{"compound": "tetragonal MnO", "space_group": "I-4m2", "system": "+0.75% biaxial strain parallel to (001)", "method": "rigid-ion Morse (force field)", "mean in-plane stress, positive in tension [GPa]": -0.365}
{"compound": "cubic K3TeF", "space_group": "Pm-3m", "system": "-2.4% biaxial strain parallel to (001)", "method": "GGA-PBE", "electron effective mass [electron masses]": 0.28}
{"compound": "full-Heusler MnCo2Si", "lab value": "ordered moment = 3.6 μB (L21, for Mn)", "method": "GGA-PBE", "density of states within about 0.2 eV of the Fermi level [states/eV per atom]": 0.307, "mean Fermi velocity [10⁵ m/s]": 5.157, "spin polarisation near the Fermi level [%]": 99.80, "largest spin moment on one atom [μB]": 2.990, "Drude plasma energy (mean over directions) [eV]": 4.578, "resistivity times mean free path, ρλ (mean over directions) [10⁻¹⁶ Ω m²]": 12.99}
{"compound": "InBN2", "space_group": "P-4m2", "system": "+1% uniaxial strain along [110]", "method": "LDA", "energy relative to the unstrained cell [meV/atom]": 0.677, "uniaxial stress, positive in tension [GPa]": 2.229}
{"compound": "monoclinic Pt2PdNiSi4", "space_group": "Pm", "method": "GGA-PBEsol", "density of states within about 0.2 eV of the Fermi level [states/eV per atom]": 0.259}
{"compound": "CoZnO2", "space_group": "Cm", "method": "MACE-MPA-0 (machine-learned potential)", "shear modulus (Hill average) [GPa]": 41.86, "Young's modulus (Hill average) [GPa]": 113.5}
{"compound": "MgCd5Se6", "space_group": "P3m1", "method": "GGA-PBEsol", "volume [Å³ per atom]": 27.8}
{"compound": "cubic KAlO2", "lab value": "KAlO2 (Pbca): volume = 14.35 Å³/atom (diffraction)", "method": "r²SCAN", "volume [Å³ per atom]": 16.1}
{"compound": "Li2PbSn", "space_group": "P4/mmm", "system": "+1.5% uniaxial strain along [110]", "method": "GGA-PBE", "remark": "doubtful: the k-mesh, or the interpolation on it, may be too coarse", "density of states within about 0.2 eV of the Fermi level [states/eV per atom]": 0.397, "mean Fermi velocity [10⁵ m/s]": 9.995}
{"compound": "orthorhombic CuFeSeTe", "space_group": "Pmm2", "method": "rev-vdW-DF2", "lattice constant a [Å]": 3.883, "lattice constant b [Å]": 3.885, "lattice constant c [Å]": 5.707, "density [g/cm³]": 6.287, "mean distance to the nearest neighbour [Å]": 2.460, "shortest distance from Se to its first shell of neighbours [Å]": 2.417}
{"compound": "tetragonal AgSi2", "space_group": "I4/mcm", "system": "at the lattice parameters of CuSi2", "method": "optB86b-vdW", "density of states within about 0.2 eV of the Fermi level [states/eV per atom]": 0.427}
{"compound": "rhombohedral Co2Ni2Cu", "space_group": "R3m", "method": "PET-OMat-S (machine-learned potential)", "volume [Å³ per atom]": 11.0}
{"compound": "hexagonal W3Mo5N8", "space_group": "P-6m2", "system": "at 4 GPa", "method": "r²SCAN", "lattice constant a [Å]": 2.836, "lattice constant c [Å]": 22.92, "density [g/cm³]": 11.89, "mean distance to the nearest neighbour [Å]": 2.152, "shortest distance from W to its first shell of neighbours [Å]": 2.134, "longest distance from W to its first shell of neighbours [Å]": 2.250}
{"compound": "orthorhombic ZnSiO3", "space_group": "Ibam", "method": "GGA-PBEsol", "hole mass (harmonic mean over directions) [m_e]": 1.581}
{"compound": "TiAl", "space_group": "P2/m", "method": "r²SCAN", "volume [Å³ per atom]": 16.1}
{"compound": "rhombohedral BaCeO2F2", "space_group": "R3m", "method": "PET-OMat-S (machine-learned potential)", "volume [Å³ per atom]": 16.9}
{"compound": "hexagonal Sc4GeAlC2", "space_group": "P-6m2", "method": "SevenNet-l3i5 (machine-learned potential)", "formation energy [eV per atom]": -0.58}
{"compound": "tetragonal NbIr", "space_group": "P4/mmm", "method": "r²SCAN", "density of states within about 0.2 eV of the Fermi level [states/eV per atom]": 0.768, "mean Fermi velocity [10⁵ m/s]": 6.462}
{"compound": "monoclinic TaW6Mo", "space_group": "P2/m", "system": "+2% (001) biaxial strain, out-of-plane dimension fixed", "method": "GGA-PBEsol", "density of states within about 0.2 eV of the Fermi level [states/eV per atom]": 0.425, "energy relative to the unstrained cell [meV/atom]": 25.51, "mean in-plane stress, positive in tension [GPa]": 12.58}
{"compound": "orthorhombic V2ZrSnH2", "space_group": "Pmm2", "method": "r²SCAN", "remark": "doubtful: it includes the strain energy of another functional's geometry", "formation energy [eV per atom]": -0.14}
{"compound": "cubic Laves phase ZrNi2", "system": "at 3 GPa", "lab value": "ZrNi2 (Fd-3m) at ambient pressure: a = 6.915 Å (diffraction)", "method": "GGA-PBEsol", "lattice constant a [Å]": 6.834, "density [g/cm³]": 8.681, "mean distance to the nearest neighbour [Å]": 2.555, "shortest distance from Zr to its first shell of neighbours [Å]": 2.833, "longest distance from Zr to its first shell of neighbours [Å]": 2.959, "change in volume [%]": -1.700}
{"compound": "cubic CsGeI3", "lab value": "CsGeI3 (R3m): band gap = 1.6 eV", "method": "HSE06@PBE", "computed band gap [eV]": 1.20}
{"compound": "paraelectric LiNbO3", "system": "at 8 GPa", "lab value": "LiNbO3 (R3c) at ambient pressure: smallest direct gap = 4.3 eV (single crystal, 298 K, direct transition)", "method": "GGA-PBEsol", "computed smallest direct gap [eV]": 2.727}
{"compound": "orthorhombic KScHf2O6", "space_group": "Amm2", "method": "revTPSS", "remark": "doubtful", "electron effective mass [electron masses]": 1.95}